Task: estimate the LDA (VWN) result for HfZrS4 (space group P-3m1) (-4.5% uniaxial strain along [1-100]) (remark: doubtful: the gap is so narrow that the bands may be inverted).
Answer: hole mass (harmonic mean over directions) 0.318 m_e

Q: What does PBE0@PBE give for Sn2SSe (space group Pmn21) (at 1.5 GPa)?
A: The calculated smallest direct gap is 1.710 eV.

Task: estimate the GW (G₀W₀@PBE) result for Al4PAs3 (space group R3m).
Answer: calculated band gap 2.05 eV

Q: What does LAK give for Mg3NiO4 (space group Pm-3m)?
A: The mean electron effective mass is 1.52 electron masses.

Task: estimate the PBEsol result for orthorhombic BaTiO3 (-0.75% biaxial strain in the (010) plane).
Answer: static dielectric constant 165.8
In experiments on unstrained BaTiO3 (orthorhombic, Amm2), the static permittivity is 800 (213 to 268 K, approximate, below 1e8 Hz).

Task: estimate the SevenNet-l3i5 (machine-learned potential) result for CdHgZnS3 (space group Imm2) (remark: without LO-TO splitting).
Answer: highest zone-center phonon frequency 281 cm⁻¹

Q: What does r2SCAN give for alpha-WSi2?
A: The volume is 13.4 Å³ per atom.
When it is measured, the volume is 13.48 Å³/atom (diffraction).

Task: estimate the rev-vdW-DF2 result for 3R-MoTe2 (at 1 GPa).
Answer: density 7.757 g/cm³, mean distance to the nearest neighbour 2.733 Å and shortest distance from Mo to another atom 2.732 Å
In the lab, MoTe2 (hexagonal, P63/mmc) at ambient pressure shows a density of 7.7 g/cm³ (298 K).

Q: What does PBEsol give for Si4CGe3 (space group Amm2) (-3% uniaxial strain along [100]) (remark: doubtful)?
A: The density of states within about 0.2 eV of the Fermi level is 0.142 states/eV per atom.

Task: estimate the PBE+D3(BJ) result for Mo4SSe7 (space group Cm) (at 1 GPa) (remark: doubtful).
Answer: mean electron effective mass 0.51 electron masses

Q: What does LDA give for GaAlN2 (space group P3m1)?
A: The volume is 10.6 Å³ per atom.

Task: estimate the PBE result for Li2TaSbO6 (space group R3).
Answer: elastic constant C13 92.03 GPa, elastic constant C33 280.3 GPa, elastic constant C44 119.0 GPa, Poisson's ratio (Hill average) 0.203, longitudinal speed of sound in a polycrystal 6.553 km/s and transverse speed of sound in a polycrystal 3.999 km/s